First-principles data

tetragonal Zn5TeSe4 in #82
functional: DFT-r2SCAN
formation energy from the elements: -0.78 eV/atom

Y8ZnSc18N27 in P3m1
functional: r²SCANh
formation energy from the elements: -1.98 eV/atom

rhombohedral BaSb2B2O7 in #155
functional: r²SCAN+rVV10
formation energy from the elements: -2.32 eV/atom

orthorhombic Hf4PdCa23O32 in #65
functional: DFT-r2SCAN
formation energy from the elements: -3.25 eV/atom

monoclinic DySbTe3 in #10
functional: rev-vdW-DF2
formation energy from the elements: -0.73 eV/atom

tetragonal LuB4 (lutetium tetraboride) in #127, no spin
functional: r²SCAN+rVV10
formation energy from the elements: -0.61 eV/atom

tetragonal WAu3Sr2Ba8O16 in #115
functional: DFT-r2SCAN
formation energy from the elements: -2.23 eV/atom

orthorhombic AlHf2Si in #38
functional: DFT-r2SCAN
formation energy from the elements: -0.67 eV/atom

tetragonal Be5Te3Se2 in #119
functional: r²SCAN+rVV10
formation energy from the elements: -0.62 eV/atom

WC-type ZrSe in P-6m2
functional: r²SCAN+rVV10
formation energy from the elements: -1.59 eV/atom

hexagonal Sc5Si3 in #193
functional: DFT-r2SCAN
formation energy from the elements: -0.81 eV/atom
observed: formation enthalpy -719.1 kJ/mol (solute-solvent drop calorimetry at 1473 K)

orthorhombic CuNi3Ca3 in #63
functional: DFT-r2SCAN
formation energy from the elements: -0.09 eV/atom

BiSbS3 in Pnma
functional: r²SCAN+rVV10
formation energy from the elements: -0.38 eV/atom

monoclinic NiCd7Ag16Si8O32 in #5
functional: DFT-r2SCAN
formation energy from the elements: -1.46 eV/atom

Ni4Si in I4/m
functional: DFT-r2SCAN
formation energy from the elements: -0.29 eV/atom

Ag11ZnV12F72 in C2/m
functional: DFT-r2SCAN
formation energy from the elements: -2.57 eV/atom

Pd4Ag3 in Immm
functional: DFT-r2SCAN
formation energy from the elements: -0.05 eV/atom

orthorhombic Ti3Ra4O10 in #42
functional: DFT-r2SCAN
formation energy from the elements: -3.24 eV/atom

monoclinic Ta8ZrBa7O16N8 in #6
functional: DFT-r2SCAN
formation energy from the elements: -2.54 eV/atom

KMg5Sn2 in Immm
functional: DFT-r2SCAN
formation energy from the elements: -0.19 eV/atom

cubic AlIn3As4 in #215
functional: r²SCAN+rVV10
formation energy from the elements: -0.41 eV/atom

monoclinic PtGeBi in #10
functional: DFT-r2SCAN
formation energy from the elements: -0.19 eV/atom

orthorhombic Ti2NdNaO6 in #26
functional: DFT-r2SCAN
formation energy from the elements: -3.33 eV/atom

orthorhombic TaZrC in #62
functional: DFT-r2SCAN
formation energy from the elements: -0.65 eV/atom